lithium niobate-type magnesium metatitanate / SevenNet-0 (machine-learned potential) / single-crystal elastic constant C44 54.51 GPa / VRH Poisson's ratio 0.314 / polycrystalline longitudinal sound velocity 7.920 km/s / v_t (polycrystal) 4.126 km/s / elastic Debye temperature θ_D 626.7 K [expt.: MgTiO3 (R-3): Debye temperature = 687 K (from elastic constants, from the density and sound velocities measured by Liebermann); MgTiO3 (ilmenite structure, R-3): longitudinal speed of sound = 8.38 km/s (polycrystal), transverse speed of sound = 4.49 km/s (polycrystal)]
Y2TiAu6 (space group P6/mmm, No. 191) / MACE-MPA-0 (machine-learned potential) / single-crystal elastic constant C44 17.91 GPa / VRH Poisson's ratio 0.398 / polycrystalline longitudinal sound velocity 3.184 km/s / v_t (polycrystal) 1.312 km/s / elastic Debye temperature θ_D 160.9 K
Co8Pt (space group I4/mmm, No. 139) / MACE-MPA-0 (machine-learned potential) / single-crystal elastic constant C44 144.7 GPa / VRH Poisson's ratio 0.275 / polycrystalline longitudinal sound velocity 5.788 km/s / v_t (polycrystal) 3.224 km/s / elastic Debye temperature θ_D 472.9 K
Hf6C (space group P-31m) / PET-OMAD-S (machine-learned potential) / single-crystal elastic constant C44 57.20 GPa / VRH Poisson's ratio 0.273 / polycrystalline longitudinal sound velocity 3.725 km/s / v_t (polycrystal) 2.081 km/s / elastic Debye temperature θ_D 256.4 K
CdGaSbSe (space group R3m, No. 160) / PET-OMat-S (machine-learned potential) / single-crystal elastic constant C44 17.84 GPa / VRH Poisson's ratio 0.295 / polycrystalline longitudinal sound velocity 3.617 km/s / v_t (polycrystal) 1.951 km/s / elastic Debye temperature θ_D 208.6 K
ordered Mg0.6Hg0.4Se (space group R3m, No. 160) / SevenNet-l3i5 (machine-learned potential) / single-crystal elastic constant C44 13.47 GPa / VRH Poisson's ratio 0.339 / polycrystalline longitudinal sound velocity 3.559 km/s / v_t (polycrystal) 1.758 km/s / elastic Debye temperature θ_D 192.1 K
YRu3Ni2 (space group P6/mmm) / PET-OMat-S (machine-learned potential) / single-crystal elastic constant C44 74.71 GPa / VRH Poisson's ratio 0.330 / polycrystalline longitudinal sound velocity 5.545 km/s / v_t (polycrystal) 2.795 km/s / elastic Debye temperature θ_D 373.8 K
Hf5Mn4Fe (space group P4/mmm, No. 123) / DFT (LDA) (remark: doubtful) / single-crystal elastic constant C44 57.23 GPa / VRH Poisson's ratio 0.327 / polycrystalline longitudinal sound velocity 4.707 km/s / v_t (polycrystal) 2.385 km/s / elastic Debye temperature θ_D 325.6 K
Zr2TiSn2Se10 (space group P3m1) / PET-MAD-S 1.6+D3(BJ) (machine-learned potential) / single-crystal elastic constant C44 9.74 GPa / VRH Poisson's ratio 0.253
Zr8CoNiGa2 (space group P422, No. 89) / MACE-MPA-0 (machine-learned potential) / single-crystal elastic constant C44 40.52 GPa / VRH Poisson's ratio 0.353 / polycrystalline longitudinal sound velocity 4.677 km/s / v_t (polycrystal) 2.227 km/s / elastic Debye temperature θ_D 277.1 K
Cr4AlN3 (space group P63/mmc, No. 194) / MACE-MPA-0 (machine-learned potential) / single-crystal elastic constant C44 93.01 GPa / VRH Poisson's ratio 0.266 / polycrystalline longitudinal sound velocity 6.648 km/s / v_t (polycrystal) 3.751 km/s / elastic Debye temperature θ_D 585.0 K
V2Fe (space group I4/mmm, No. 139) / PET-OMat-S (machine-learned potential) / single-crystal elastic constant C44 85.01 GPa / VRH Poisson's ratio 0.327 / polycrystalline longitudinal sound velocity 6.519 km/s / v_t (polycrystal) 3.306 km/s / elastic Debye temperature θ_D 477.8 K
AgTlTe2 (space group I-42d, No. 122) / PET-OMat-S (machine-learned potential) / single-crystal elastic constant C44 17.45 GPa / VRH Poisson's ratio 0.337 / polycrystalline longitudinal sound velocity 2.735 km/s / v_t (polycrystal) 1.355 km/s / elastic Debye temperature θ_D 136.7 K
Ga6P3AsSb2 (space group P3m1, No. 156) / PET-MAD-S 1.6 (machine-learned potential) / single-crystal elastic constant C44 36.68 GPa / VRH Poisson's ratio 0.240 / empirical-model Hv 6.089 GPa / polycrystalline longitudinal sound velocity 4.901 km/s / v_t (polycrystal) 2.866 km/s / elastic Debye temperature θ_D 330.9 K
PtNi8 (space group I4/mmm, No. 139) / PET-OMat-S (machine-learned potential) / single-crystal elastic constant C44 123.0 GPa / VRH Poisson's ratio 0.309 / polycrystalline longitudinal sound velocity 5.506 km/s / v_t (polycrystal) 2.896 km/s / elastic Debye temperature θ_D 428.5 K
ordered Mg3Ga0.5Al0.5 (space group P4/mmm, No. 123) / DFT-r2SCAN (remark: doubtful: the k-mesh, or the interpolation on it, may be too coarse) / single-crystal elastic constant C44 32.86 GPa